First-principles data

compound	space group	system	measured	functional	result
LiYPt2	Fm-3m	-	-	DFT-PBEsol	energy of formation -0.83 eV/atom
lithium sodalite (Li4Al3Si3O12Cl)	-	-	-	DFT-r2SCAN	static permittivity 5.1
beta-In2Se3	-	-	-	rev-vdW-DF2	net moment 0.00 μB/atom
LuFe2B6	Immm	-	-	a learned potential, at 300 K with vibrations, on a structure that the potential relaxed and DFT didn't	volume at 300 K with vibrations by a learned potential 8.72 Å³ per atom
CuTlGa3	P4/nmm, tetragonal	-	-	anisotropic Eliashberg theory in r2SCAN	superconducting temperature by anisotropic Eliashberg theory in r2SCAN 4.6 K
NaSnF3	P63mc, hexagonal	-	-	DFT-r2SCAN	static permittivity 5.1
delafossite CuRhO2	R-3m, rhombohedral	temperature: 300	-	Boltzmann equation in PET-MAD (on a structure that the potential relaxed and DFT didn't)	free path beyond which half of the heat is carried at 300 K by the Boltzmann equation in a learned potential 66.6 nm
Ba2H2ICl	P4mm	-	-	r2SCAN+rVV10	calculated least direct gap 3.58 eV
Cu4O(SO4)	I-4	-	-	r2SCAN+D4	volume 12.1 Å³/atom
KCuZrS3	Cmcm, orthorhombic	-	-	DFT-PBE	net moment 0.00 μB/atom
Ba2Bi3	Immm, orthorhombic	-	-	PBEsol, Reuss's bound at 300 K	Reuss bulk modulus at 300 K by PBEsol 33.8 GPa
KGaSbH	P3m1, trigonal	temperature: 300, bands: hse06, carriers: electrons, doping: 19	-	strained cells' levels (r2SCAN, without spin-orbit coupling)	electrons' deformation potential 6.6 eV
Ca2YbIn2H2	I4/mmm, tetragonal	-	-	the free ion's multiplets	free f ion's effective moment at 300 K 0.00 μB
Ga4SiS4	Pa-3, cubic	-	-	r2SCAN+rVV10	net moment 0.00 μB/atom
SrY2Te4	P2/m, monoclinic	-	-	DFT-r2SCAN	electronic permittivity by r2SCAN 6.76
Au2BiP2	C2/m, monoclinic	-	-	r2SCAN+rVV10	energy of formation -0.09 eV/atom
beta-SbO2	C2/c, monoclinic	-	SbO2 (orthorhombic, Pna21): density 6.64 g/cm³ (298 K)	r2SCAN+D4	density 6.70 g/cm³; energy above competing phases -90 meV/atom
Ca3Al2As4	Pnnm, orthorhombic	-	-	r2SCAN+rVV10	hole mass in the heaviest direction 0.71 mₑ; holes' distance to the next band at their edge 0.01 eV; electrons' least distance to the next band, among the states near their edge 0.02 eV; holes' least distance to the next band, among the states near their edge 0.00 eV; distance from the electrons' edge to the other spin's 0.00 eV; distance from the holes' edge to the other spin's 0.00 eV
BiAl2Se4	P4/nnc	-	-	r2SCAN+rVV10	net moment 0.00 μB/atom
K2Na(BF4)3	P-3c1, trigonal	-	-	DFT-r2SCAN	electronic permittivity 1.73
KInTe2	I4/mcm, tetragonal	-	volume 33.53 Å³/atom (diffraction)	DFT-PBE	volume 36.2 Å³/atom
InAlSiO4	P63, hexagonal	-	-	r2SCAN+rVV10	volume 14.8 Å³/atom
LaThBe2Si2	P-3m1	-	-	DFT-r2SCAN	volume 19.8 Å³/atom
Ca2MgRh5Si2	P4/mbm, tetragonal	-	-	a learned potential, Reuss's bound at 300 K, on a structure that the potential relaxed and DFT didn't	Reuss bulk modulus at 300 K by a learned potential 112.9 GPa
Pd2CuIn	I4/mmm	-	-	DFT-r2SCAN	energy of formation -0.44 eV/atom
Cs2Sn2O3	R-3m, rhombohedral	-	-	DFT-HSE06	calculated band gap 1.58 eV
CaBiO2Br	P21/m	-	-	r2SCAN+rVV10	energy of formation -2.16 eV/atom
LiSb	P4/mmm, tetragonal	-	-	DFT-r2SCAN	volume 21.6 Å³/atom
PaSnN3	R3c, rhombohedral	-	-	DFT-HSE06	calculated band gap 3.16 eV
Rb2SrH2F2	I4/mmm	-	-	r2SCAN+rVV10	net moment 0.00 μB/atom
LiZnGe	P4/nmm, tetragonal	wavelength: 633, thickness: 10	-	PBEsol, from the optical spectrum	plasma energy of the free electrons 6.02 eV
ScGaO3	R3c	temperature: 300	-	DFT-PBEsol	lattice thermal conductivity in its best direction at 300 K by the Boltzmann equation in PBEsol 9.41 W/(m K); lattice thermal conductivity in its worst direction at 300 K by the Boltzmann equation in PBEsol 9.19 W/(m K); ratio of the best direction's lattice thermal conductivity to the worst's at 300 K by the Boltzmann equation in PBEsol 1.02; mean lattice thermal conductivity with one isotope of each element at 300 K by the Boltzmann equation in PBEsol 9.29 W/(m K); mean width of the phonons, as a share of their frequency, in PBEsol at 300 K 2.3 %; share of the lattice thermal conductivity that is tunnelling between modes at 300 K by the Boltzmann equation in PBEsol 6 %